When CuMnAs (Pmm2, #25) is calculated with DFT-PBEsol, the calculated energy band gap is 0.00 eV. We ran LAK on Zn2HfSiO6 (P21/c, #14) and found that its calculated energy band gap is 4.29 eV. Experimentally, WSe2 (P63/mmc) has a band gap of 1.2 eV (indirect). When 2H-WSe2 is calculated with GW (G0W0@PBE) (remark: doubtful), the calculated energy band gap is 1.43 eV. Experiment gives unstrained PtS (P42/mmc) a band gap of 1.4 eV (powder, diffuse reflectance). When PtS (P42/mmc) (+0.75% biaxial strain in the (001) plane) is calculated with GW (G0W0@PBE), the calculated energy band gap is 1.28 eV.